Simulation summary

wurtzite aluminum antimonide (space group P6₃mc, #186) / GGA-PBEsol / volume 29.1 Å³/atom; vs expt.: AlSb (F-43m): volume 28.86 Å³/atom (diffraction)
Hf₂ZrC₃ (space group Cmcm, #63) / GGA-PBE / volume 12.7 Å³/atom
YGaN₂ (space group P3m1, #156), +1.2% isotropic strain within the (0001) plane / PET-OMat-S (machine-learned potential) / volume 15.3 Å³/atom
In₄NPAs₂ (space group R3m, #160) / GFN1-xTB (tight binding) / volume 24.6 Å³/atom
L12 LuAl₃ / PET-OMAD-S (machine-learned potential) / volume 18.0 Å³/atom
barium zirconate (space group I4/mcm, #140) / PET-OMat-S+D3(BJ) (machine-learned potential) / volume 14.9 Å³/atom; vs expt.: BaZrO3 (Pm-3m): volume 14.73 Å³/atom (diffraction)
Sr₂Pd₂In (space group C2/c, #15), +3% isotropic strain within the (100) plane / r²SCAN / volume 26.6 Å³/atom; vs expt.: unstrained Sr2Pd2In (C2/c): volume 25.54 Å³/atom (diffraction)
tetragonal bismuth oxide iodide / DFT-LDA / volume 23.8 Å³/atom; vs expt.: volume 24.16 Å³/atom (diffraction)
MnCoNi₆ (space group P4/mmm, #123), +1% strain applied along the [001] axis / GGA-PBEsol / volume 10.7 Å³/atom
W₂CoSi (space group F4̄3m, #216) / GGA-PBE / volume 13.9 Å³/atom
Ce₂CoAgIn (space group Pmc2₁, #26), +2% isotropic strain within the (100) plane / GGA-PBE / volume 23.2 Å³/atom
PbSnNb₂O₆ (space group P4/mmm, #123), +1.6% isotropic strain within the (100) plane / MACE-MPA-0 (machine-learned potential) / volume 14.2 Å³/atom
3R graphite (carbon), initialized in form 2 of R3̄m / GFN1-xTB (tight binding) / volume 8.5 Å³/atom; vs expt.: volume 8.74 Å³/atom (diffraction)
Zn2SeTe (space group P-4m2), -0.5% biaxial strain in the (100) plane / Stillinger-Weber (force field) / volume 25.5 Å³/atom
L12 trinickel silicide / PET-OMat-S (machine-learned potential) / volume 10.7 Å³/atom
rock-salt cerium monosulfide / MACE-MPA-0 (machine-learned potential) / volume 23.1 Å³/atom; vs expt.: volume 24.11 Å³/atom (diffraction)
sodium iodide (space group Fm3̄m, #225), +2.4% isotropic strain within the (001) plane / GGA-PBEsol / volume 33.9 Å³/atom; vs expt.: unstrained NaI (Fm-3m): volume 33.90 Å³/atom (diffraction)
LaSi2 (space group P6/mmm) / GGA-PBEsol / volume 21.0 Å³/atom
Al2InGaSe6 (space group R3) / MACE-MPA-0 (machine-learned potential) / volume 22.5 Å³/atom
Sn2GeTe3 (space group P-3m1) / GGA-PBEsol / volume 29.0 Å³/atom
ordered Ba₀.₅Sr₀.₅PbO₃ (space group P4/mmm, #123) / GGA-PBEsol / volume 15.4 Å³/atom
WNb₃S₈ (space group P6̄m2, #187), +1% isotropic strain within the (0001) plane / PBE+D3(BJ) / volume 18.7 Å³/atom
Ga₂AlN₃ (space group Immm, #71) / GGA-PBEsol / volume 9.1 Å³/atom
A-type Y2O3 (space group P-3m1), +3% biaxial strain in the (11-20) plane / GGA-PBEsol / volume 13.7 Å³/atom; vs expt.: unstrained Y2O3 (Ia-3): volume 14.91 Å³/atom (diffraction)